DFT results

GdCu3O6 (C2/m); r2SCAN meta-GGA (remark: the magnetic order is undecided); net moment 0.70 μB/atom
MgFeO2(OH) (P-3m1); r2SCAN+rVV10; net moment 0.00 μB/atom
LaIF2 (R-3m); r2SCAN+D4; net moment 0.00 μB/atom
TiNbO2 (R-3m); DFT (PBE); net moment 0.00 μB/atom
KMgP3O9 (P-6c2); r2SCAN0; net moment 0.00 μB/atom
LuVO3 (Pnma); r2SCAN+U; net moment 0.40 μB/atom
MnWBr5 (C222_1); r2SCAN+U+rVV10; net moment 1.14 μB/atom
MoMn2Al2Si4 (C222); r2SCAN meta-GGA; net moment 0.00 μB/atom
Gd2MgTe4 (P-3m1); r2SCAN meta-GGA; net moment 1.00 μB/atom
palladium trichloride (Immm); r2SCAN+rVV10 (remark: the magnetic order is undecided); net moment 0.03 μB/atom
FeSbO3 (Pcca); r2SCAN+rVV10; net moment 0.00 μB/atom
α-sodium ferrite (R-3m); r2SCAN+U+rVV10; net moment 0.00 μB/atom; vs experimental value: saturation moment per atom = 1.25 μB (in a saturating field, pulsed-field magnetization to 25 T)